Simulation summary

We ran DFT-HSE06 on Sr4AsPClBr in P2/m and found that its incompressibility is 31 GPa.
We ran DFT (LDA) on the (010) surface of In2PAs in Cm (8.5 Å film) and found that its E_vac − E_VBM is 5.2 eV.
We ran DFT-HSE06 on a magnesium dopant on a silicon site in TiSi2 in P3212 (substitution level 1/18) and found that its mean density of states in a window of roughly ±0.4 eV centred on EF is 0.359 states/eV per atom.
When LaLu2NbO7 in Cmcm is calculated with DFT-r2SCAN (remark: doubtful: the cell isn't fully relaxed), the ΔHf is -3.7 eV/atom.
We ran DFT-HSE06 on the RuBa2O2Se2(010) surface in C2/m (4.0 Å slab) and found that its E_vac − E_VBM is 4.3 eV.
When Sn2CaS5 in Pmmn is calculated with evGW0@r²SCAN, the calculated direct band gap is 2.843 eV.
We ran BLYP on a lead dopant on a niobium site in W2NbTa in F-43m (substitution level 1/8) (remark: doubtful) and found that its mean density of states in a window of roughly ±0.4 eV centred on EF is 0.688 states/eV per atom.
When the (110) surface of NbCo2Ga in Fm-3m (4.2 Å film) is calculated with CHGNet 0.3.0 (machine-learned potential), the γ_surf is 1.1 J/m².
When a bromine dopant on a selenium site (site 4 of 4) in Pt5SSe4Te5 in P3m1 (substitution level 1/12) is calculated with SOGGA11 (remark: doubtful: it includes the strain energy of another functional's geometry), the substitutional energy is 1.2 eV.
When the (010) surface of IrB in Pnma (3.8 Å film) is calculated with HSEsol (remark: doubtful), the workfunction is 5.3 eV.
When O substituting for C (site 1 of 4) in Ta5Nb3C8 in R-3m (12.5% O) is calculated with rSCAN, the mean density of states in a window of roughly ±0.4 eV centred on EF is 0.336 states/eV per atom.
When a neutral Se-on-S antisite (site 8 of 8) in Hf5S8Se2 in P3m1 (45-atom cell, from the pure elements) is calculated with MACE-MPA-0+D3(BJ) (machine-learned potential), the energy of formation is 0.4 eV.
We ran optB88-vdW on Pb2Y12As7Sb7 in R-3 (distant dopant pair) (remark: doubtful: it includes the strain energy of another functional's geometry) and found that its pair binding energy (negative = bound) is -0.014 eV.
We ran DFT-HSE06 on LaAlGeO5 in C2/c and found that its unit-cell parameter a is 6.683 Å, its unit-cell parameter b is 8.892 Å, its unit cell dimension c is 6.902 Å, its crystal density is 5.529 g/cm^3, its mean distance to the closest neighbouring atom is 1.839 Å and its ∠(a, c) of the conventional cell is 111.1 degrees.
When the (010) surface of Ca3Zn in Pnma (9.9 Å film) is calculated with DFT-r2SCAN, the mean distance to the closest neighbouring atom is 3.057 Å, the separation of the film's two opposite outermost atomic planes is 8.495 Å and the shortest interatomic distance d_min is 3.027 Å.
Experiment gives EuCd2Sb2 (P-3m1) a band gap of 0.52 eV (4 K, infrared transmission edge). When EuCd2Sb2 in P-3m1 is calculated with PBEsol+SOC, the calculated electronic band gap is 0.0 eV.
When a gold dopant on a silver site in HgAg2Se2 in P-1 (substitution level 1/14) is calculated with PET-OMAD-S (machine-learned potential), the substitutional energy is 0.0 eV.
We ran r²SCAN+SOC on Sn substituting for Si in Ni6SiSb in P4/mmm (1 in 4) and found that its mean density of states in a window of roughly ±0.4 eV centred on EF is 0.633 states/eV per atom.
We ran DFT-PBEsol on the Zr3HfN2(010) surface in Amm2 (7.6 Å slab) and found that its mean density of states in a window of roughly ±0.2 eV centred on EF is 0.743 states/eV per atom.
We ran r²SCAN+D3(BJ) on a neutral Al-on-P antisite (next to 4 Al) in In2Al3P2As3 in Cm (30-atom cell) (remark: doubtful) and found that its cell spin magnetic moment is 0.500 μ_B and its largest local magnetic moment (spin contribution) is 0.042 μ_B.
When undoped SnS2 (CdI2 type, P-3m1) is measured, the band gap is 2.22 eV (single crystal, 300 K, indirect, allowed transitions, optical absorption). When a chromium dopant on a tin site in 2H-SnS2 (substitution level 1/9) is calculated with DFT-HSE06, the calculated maximum bandgap in the neighbourhood of the Fermi energy is 1.437 eV, the calculated HOMO-LUMO energy gap ΔEHL is 0.086 eV and the largest local magnetic moment (spin contribution) is 3.007 μ_B.
When a neutral H interstitial in Mg4Sn3Ge3O16 in P3m1 (26-atom cell) is calculated with DFT-HSE06, the calculated maximum bandgap in the neighbourhood of the Fermi energy is 3.540 eV and the calculated HOMO-LUMO energy gap ΔEHL is 0.000 eV.
In the lab, Al0.8In0.2N (alloy, P63mc) shows a band gap of 4.24 eV (film, along c, 300 K, spectroscopic ellipsometry). We ran DFT-HSE06 on the Al4InN5(100) surface in I-4 (3.5 Å slab) and found that its calculated direct band gap is 1.452 eV.
We ran DFT-PBEsol on the In8Au3Pd2(100) surface in Cmmm (9.2 Å slab) and found that its γ_surf is 0.7 J/m².